DFT results

According to HSE06 hybrid DFT, Se (space group P3_121) (at 1.5 GPa) has a calculated minimum direct band gap of 0.899 eV. Experiment gives Se (P21/c) at ambient pressure an optical gap of 2.25 eV (optical absorption edge).

At the HSE03 level, KGe3P3 (space group Pmc21) (+2.4% biaxial strain in the (001) plane) shows a calculated minimum direct band gap of 1.437 eV.

According to HSE06 hybrid DFT, cubic double perovskite Ba2YNbO6 has a calculated minimum direct band gap of 4.457 eV. Experimentally, it has a band gap of 3.8 eV (powder, diffuse reflectance).

At the HSE06@PBE level, ordered Sn0.25Ge0.5Si0.25O2 (space group Cmmm) (-1% uniaxial strain along [100]) shows a calculated minimum direct band gap of 3.726 eV.

According to WC, Rb2PtCl6 (space group Fm-3m) (on the lattice of K2PtCl6) has a calculated minimum direct band gap of 1.706 eV.

At the DFT (PBEsol) level, rock-salt NaBr (space group Fm-3m) (+1.5% biaxial strain in the (111) plane, other dimensions held) shows a calculated minimum direct band gap of 3.823 eV. Experimentally, unstrained NaBr (NaCl structure, Fm-3m) has a band gap of 7.5 eV.

According to DFT-LDA, Y5InN6 (space group C2/m) has a calculated minimum direct band gap of 1.018 eV.

At the HSE06@PBE level, KNaMgF4 (space group I4mm) (-3.6% biaxial strain in the (001) plane) shows a calculated minimum direct band gap of 8.763 eV.

At the r2SCAN meta-GGA level, BaTiO3 (space group Pm-3m) (on the lattice of PbTiO3) shows a calculated minimum direct band gap of 2.322 eV. Measurements on unstrained BaTiO3 (Pm-3m) find a band gap of 3.41 eV (thermal gap from high-temperature equilibrium conductivity (above 600 C), conductivity minimum vs PO2).

According to DFT (PBEsol), Mg2CdO3 (space group C2/m) (+0.75% biaxial strain in the (100) plane) has a calculated minimum direct band gap of 2.263 eV.

According to GW (G0W0@PBE), InAl2Sb3 (space group P3m1) has a calculated minimum direct band gap of 0.959 eV.

According to HSE06@PBE, ordered Mg0.5Cd0.25Zn0.25O (space group Pm) (+1.12% shear strain between [001] and [010]) has a calculated minimum direct band gap of 2.738 eV.

At the rev-vdW-DF2 level, NbOCl3 (space group P4_2/mnm) (at 4.5 GPa) shows a calculated minimum direct band gap of 2.349 eV.

According to HSE06@PBE, GeSi2O6 (space group C2) has a calculated minimum direct band gap of 6.643 eV.

According to DFT (PBE), PbCl2 (space group Cmce) has a calculated minimum direct band gap of 3.084 eV. Measurements on PbCl2 (orthorhombic, Pnma) find a band gap of 4.88 eV (298 K).

At the GW (G0W0@PBE) level, half-Heusler YPdSb (space group F-43m) shows a calculated minimum direct band gap of 1.323 eV.

At the HSE06@PBE level, α-LiAlO2 (+2% biaxial strain in the (0001) plane) shows a calculated minimum direct band gap of 7.561 eV.

According to GW (G0W0@PBE), 4H-SiC (space group P6_3mc) (+3.6% biaxial strain in the (0001) plane, other dimensions held) has a calculated minimum direct band gap of 4.072 eV. Experiment gives unstrained SiC (3C, F-43m) a smallest direct gap of 6.0 eV (298 K).

At the AM05 level, a sheet of GaSbBr6 (+6% biaxial strain in its plane) shows a calculated minimum direct band gap of 2.378 eV.

At the HSE06@PBE level, wurtzite BP (space group P63mc) (+2% biaxial strain in the (0001) plane) shows a calculated minimum direct band gap of 3.462 eV. Experiment gives BP (F-43m) a smallest direct gap of 4.25 eV (film, photo- and electroreflectance).

According to HSE06@PBE, Ba3ZrHf2O9 (space group P4/mmm) (-1.5% uniaxial strain along [001]) has a calculated minimum direct band gap of 5.349 eV.

According to r2SCAN+rVV10, CuI (space group P4/nmm) (+2% uniaxial strain along [110]) has a calculated minimum direct band gap of 1.980 eV. As measured, unstrained CuI (F-43m) has a band gap of 3.0 eV (approximate).

At the GW (G0W0@PBE) level, orthorhombic NaOH shows a calculated minimum direct band gap of 6.015 eV.

At the HSE06@PBE level, GaAl2N3 (space group P-3m1) (+3.6% biaxial strain in the (10-10) plane) shows a calculated minimum direct band gap of 4.650 eV. As measured, GaAl2N3 (alloy, P63mc) has a band gap of 4.87 eV (film, optical transmittance and reflectance).